Calculated properties

1. Rh3Ta (space group P63/mmc, #194), using the TaCo3 cell parameters: DFT (PBEsol) electronic density of states near the Fermi level (within about 0.2 eV) 0.452 states/eV per atom, Hill shear modulus 299.0 GPa, Hill-averaged Young's modulus 786.0 GPa, second-order elastic constant C11 1120 GPa, second-order elastic constant C12 519.2 GPa, second-order elastic constant C13 455.4 GPa
2. CoGeO3 (space group Cmcm, #63): vdW-DF-cx (remark: not the ground state) electronic density of states near the Fermi level (within about 0.2 eV) 0.507 states/eV per atom, spin polarization near the Fermi level -100 %, largest single-site spin moment (m_max) 2.545 Bohr magnetons; vs lab value: CoGeO3 (C2/c): ordered moment 2.86 μB (single crystal, for Co, 3 K, single-crystal neutron diffraction)
3. InCr4Mo (space group F-43m, #216): r²SCAN+rVV10 electronic density of states near the Fermi level (within about 0.2 eV) 0.588 states/eV per atom
4. CrTiF6 (space group R-3): DFT (PBEsol) electronic density of states near the Fermi level (within about 0.2 eV) 0.393 states/eV per atom, spin polarization near the Fermi level 99.91 %, largest single-site spin moment (m_max) 3.192 Bohr magnetons